TiCdN2 (R-3m), -0.8% equibiaxial strain in (0001) by PBEsol => volume 11.0 Å³/atom
Nb2CaPbO6 (P4/mmm) by PBEsol (remark: without LO-TO splitting) => top optical phonon 686 cm-1
Y3AsSe3 (R3m) by PBEsol => volume 23.1 Å³/atom
wurtzite ZnS, input structure: wurtzite (B4) by SevenNet-l3i5 (machine-learned potential) => volume 20.3 Å³/atom; vs measured: volume 19.81 Å³/atom (diffraction)
GeSi3O8 (C2), +1.6% uniaxial strain parallel to [010] by r²SCAN => volume 14.6 Å³/atom
α-PbO2-type MgH2, +1% equibiaxial strain in (001) by PBE => volume 10.2 Å³/atom; vs measured: unstrained MgH2 (P42/mnm): volume 10.27 Å³/atom (diffraction)
Cu2MnCs3F9 (P4/mmm) by PBE+U => lattice constant a 4.325 Å, lattice constant c 12.79 Å
tetragonal Nb5Ge3 by PET-OMAD-S (machine-learned potential) => volume 16.3 Å³/atom
TiHfN2 (P-6m2) by PET-OMAD-S (machine-learned potential) => bulk modulus 243 GPa
CuBa2HgO4 (P4/mmm), -3% equibiaxial strain in (001) by PBEsol => density of states within about 0.2 eV of the Fermi level 0.123 states/eV per atom, energy relative to the unstrained cell 19.87 meV/atom, mean in-plane stress, positive in tension -6.038 GPa
InAuSe2 (P3m1) by PBEsol => lowest optical phonon at the zone centre (negative if imaginary) 19.47 cm⁻¹
Sc4AlN5 (I4/mmm) by PET-OMAD-S (machine-learned potential) (remark: without LO-TO splitting) => top optical phonon 769 cm-1
AlInSc2O6 (P-6m2) by LDA => mean electron mass 0.57 m_e
HfTiVN3 (P-3m1), P-3m1 order with 33% unlike pairs by SevenNet-l3i5 (machine-learned potential) => energy of formation -1.50 eV/atom
LiCs2Te3 (Cmcm) by PBEsol => density 4.026 g/cm³, mean distance to the nearest neighbour 3.152 Å, lattice constant a 15.90 Å, lattice constant b 11.09 Å, lattice constant c 6.135 Å, mean distance from the Cs site to its 6 nearest neighbours 3.810 Å
W2CaBaO8 (I-4), P = 10 GPa by PBEsol => mean electron mass 2.08 m_e
rhombohedral RbGeI3 (R3m) by PET-OMat-S (machine-learned potential) (remark: without LO-TO splitting) => top optical phonon 149 cm-1
Zn2HgSSe2 (Imm2) by PBE => energy of formation -0.52 eV/atom
TaVC2 (P4/mmm) by PW91 => bulk modulus 313 GPa
TaWNbP3 (Cm) by r²SCAN => energy of formation -0.85 eV/atom
InScN2 (R-3m), -0.8% uniaxial strain parallel to [0001] by vdW-DF2 => computed band gap 1.98 eV
BC2P (P2221) by MACE-MPA-0 (machine-learned potential) => lowest optical phonon at the zone centre (negative if imaginary) 243.0 cm⁻¹
VTiGe4 (F222), under biaxial strain of -2.4% in the (001) plane, other dimensions fixed by LDA (remark: doubtful) => energy relative to the unstrained cell 15.72 meV/atom
OsMnTi2 (Fm-3m), P = 3 GPa by PBEsol => computed band gap 0.00 eV
Li7VO6 (R3) by RPBE (remark: doubtful: it includes the strain energy of another functional's geometry) => energy of formation -1.83 eV/atom
Ni2Co3Fe5 (Cmmm) by PBEsol => volume 10.8 Å³/atom
B1 LiH by PBE+D3 (remark: without LO-TO splitting) => top optical phonon 661 cm-1; vs measured: highest zone-centre phonon 592 cm⁻¹ (zone-centre TO phonon)
Y2OSe2 (Pnma) by revPBE => computed band gap 1.70 eV
FeRu (R-3m) by MS2 (remark: not the ground state; doubtful: it includes the strain energy of another functional's geometry) => energy of formation 0.17 eV/atom
FeCoAl2As2 (R-3m), -1% biaxial strain in the (11-20) plane by MACE-MPA-0 (machine-learned potential) => volume 14.9 Å³/atom
LuGaO3 (Imm2) by PBEsol => mean electron mass 0.32 m_e
Ir7Ni (C2/m), +1.2% biaxial strain in the (100) plane by PBE => density of states within about 0.2 eV of the Fermi level 1.106 states/eV per atom